With GGA-PBEsol, we obtain for Mg2AgAlTe4 in I-42m, No. 121 a mean electron mass of 0.14 m_e.
Calculations on bismuth oxytelluride (Bi2O2Te) in I4/mmm, No. 139 with GGA-PBEsol yield a density of states within about 0.2 eV of the Fermi level of 0.059 states/eV per atom.
With PET-MAD-S 1.6+D3(BJ) (machine-learned potential), we obtain for C18H10Cl2N2O4 in P21/c, No. 14 (under 4 GPa) (remark: without LO-TO splitting) a top optical phonon of 3280 cm-1.
With LMBJ, we obtain for BaPdSe2O6 in C2/c (remark: doubtful) a mean electron mass of 3.00 m_e.
Calculations on silver aluminate (AgAlO2) in I-42d, No. 122 with LDA yield an energy of formation of -2.21 eV/atom.
Calculations on PdNb2S6 in C2/m (+2% uniaxial strain along [010]) with rev-vdW-DF2 yield a density of states within about 0.2 eV of the Fermi level of 0.145 states/eV per atom.
With HSE, we obtain for UPSe in P4/nmm, No. 129 (uniaxial strain ε = +2.4% along [001]) a density of states within about 0.2 eV of the Fermi level of 0.320 states/eV per atom, a spin polarisation near the Fermi level of 64.74 % and a largest spin moment on one atom of 2.371 μB. When unstrained UPSe (P4/nmm) is measured, the ordered moment is 1.35 μB (for U, 4 K, neutron powder diffraction).
Calculations on cubic cadmium sulphide in F-43m, No. 216 (uniaxial strain ε = +3% along [110]) with GGA-PBEsol yield a hole mass (harmonic mean over directions) of 0.276 m_e, an energy relative to the unstrained cell of 3.379 meV/atom and a uniaxial stress, positive in tension of 1.470 GPa. Experiment gives unstrained CdS (phase not stated) a hole mass of 0.8 m_e (weighted average).
Calculations on ScGa2Al2 in I4/mmm with revTPSS yield a volume of 17.6 Å³/atom.
With GGA-PBEsol, we obtain for Cd3MgS2Te2 in R3m, No. 160 a volume of 28.8 Å³/atom.
Calculations on CdCoF5 in Immm, No. 71 with vdW-DF-cx yield a computed band gap of 0.00 eV.
Calculations on rubidium fluoride (RbF) in Fm-3m, No. 225 (in the CsF lattice) with GGA-PBEsol yield a static permittivity of 18.1. In the lab, unstrained RbF (Fm-3m) shows a static permittivity of 6.5 (table mostly at 300 K).
With LDA, we obtain for RhCuIn3 in I4mm, No. 107 a computed band gap of 0.00 eV.
With r²SCAN, we obtain for Bi2WO6 in Aea2 (+2% biaxial strain in the (100) plane, other dimensions held) a hole mass (harmonic mean over directions) of 3.807 m_e, an energy relative to the unstrained cell of 4.852 meV/atom and a mean in-plane stress, positive in tension of 2.655 GPa.
Calculations on LiAgIn2Se4 in Aem2, No. 39 with optB88-vdW (remark: doubtful: it includes the strain energy of another functional's geometry) yield an energy of formation of -0.61 eV/atom.
Calculations on La4Au3Ga in Pmm2, No. 25 with PET-OMat-S (machine-learned potential) yield a volume of 28.0 Å³/atom.